compound & symmetry & system & functional & remark & result & experimental value \\
\hline
FrCs₂TaO₄ & I-42m & - & HISS & - & frequency of the lowest Γ-point optical mode (negative values denote imaginary frequencies) -43.73 cm^-1 & - \\
Ga2Al2As3P & Cmm2 & - & PET-OMAD-S (machine-learned potential) & without LO-TO splitting & maximum zone-center phonon frequency (no LO-TO splitting) 396 cm^-1 & - \\
Sn₃Si₄Ge₇ & R3m & - & PBEsol & - & Θ_D (elastic) 330.8 K & - \\
Sr2Bi2O7 & Imma & - & PBEsol & - & frequency of the lowest Γ-point optical mode (negative values denote imaginary frequencies) 40.83 cm^-1 & - \\
ordered KMgSb₀.₅P₀.₅ & P4mm & 1 + 1 superlattice & r2SCAN+rVV10 & - & CBM effective mass 0.25 m_e & - \\
BaYB₂O₆ & R-3 & - & WC & - & volume 14.2 Å3/atom & - \\
CdGeAsSb & Cc & +1% biaxial strain in the (100) plane & PBEsol & - & ΔE vs. the undeformed cell 1.779 meV/atom; average in-plane stress (tensile positive) 1.014 GPa & - \\
ordered SrMg₀.₅Zn₀.₅ & R3m & - & r2SCAN & - & unit-cell edge length a 4.727 Å; c-axis length 23.99 Å; mass per unit volume 2.843 g/cm^3; average nearest-neighbor distance ⟨d_NN⟩ 3.111 Å & - \\
LaBiO₂S & P2₁/m & - & r2SCAN & - & CBM effective mass 0.89 m_e & - \\
cadmium cyanamide & R-3m & +1.5% biaxial strain in the (11-20) plane & PBEsol & - & volume 13.3 Å3/atom & unstrained CdCN2 (R-3m): volume = 13.10 Å³/atom (diffraction) \\
VGeSb & I4mm & on the lattice of VGeAs & N12 & - & mean density of states in a window of roughly ±0.2 eV centred on E_F 0.343 states/eV per atom; mean carrier speed at the Fermi energy 3.177 10⁵ m/s & - \\
2H-VS2 & P63/mmc & - & SCAN & - & net spin moment 0.33 μB per atom & - \\
Ti₂PdAg & Fm-3m & - & HSE06 & - & calculated VBM–CBM gap 0.00 eV & - \\
CuNbVO₆ & P1 & - & M05 & - & net spin moment 0.11 μB per atom & - \\
NaAgCdSnS₄ & I-4 & - & PBEsol & - & bulk modulus K 47 GPa & - \\
KAgH₂F₄ & I422 & - & PBEsol & - & CBM effective mass 0.54 m_e & - \\
SbFeO3 & Pm & - & HSE06 & not the ground state & directionally averaged hole effective mass (harmonic mean) 0.897 m_e; maximum local spin moment 3.973 μB & - \\
BaPdGa & P-6m2 & - & PBEsol & - & ⟨ρλ⟩ (orientational average) 14.56 10⁻¹⁶ Ω m²; bulk resistivity × MFP, basal plane 13.73 10⁻¹⁶ Ω m²; ρλ along the c-axis 16.58 10⁻¹⁶ Ω m²; Voigt-Reuss-Hill Poisson ratio ν_VRH 0.422; longitudinal wave speed c_L in a polycrystal 3.070 km s⁻¹; speed of sound (shear waves, polycrystal) 1.127 km s⁻¹ & - \\
SrLa2Cu & P4mm & - & HSE03 & - & calculated VBM–CBM gap 0.00 eV & - \\
SnPt₂S₂Se₄ & Cm & - & r2SCAN+D3(BJ) & - & heat of formation -0.49 eV per atom & - \\
Mg₂AgInSe₄ & I-42m & - & r2SCAN & - & unit-cell edge length a 6.076 Å; c-axis length 11.77 Å; mass per unit volume 4.488 g/cm^3; average nearest-neighbor distance ⟨d_NN⟩ 2.591 Å & - \\
TaNbCo & Fmmm & - & r2SCAN & - & dimensionless electron–phonon coupling λ_el-ph 0.565; electron mean free path at 300 K 2.795 nm & - \\
ScGaAl2N4 & Pmm2 & - & HSE06 & - & calculated VBM–CBM gap 3.79 eV & - \\
ordered InAs₀.₅P₀.₂₅Sb₀.₂₅ & I-4 & +1% biaxial strain in the (001) plane & r2SCAN & - & unit-cell edge length a 6.232 Å; c-axis length 12.19 Å; mass per unit volume 5.344 g/cm^3; average nearest-neighbor distance ⟨d_NN⟩ 2.640 Å; shortest In–neighbor distance in the first coordination shell 2.598 Å; longest In–X distance (X = first-shell neighbor) 2.800 Å & - \\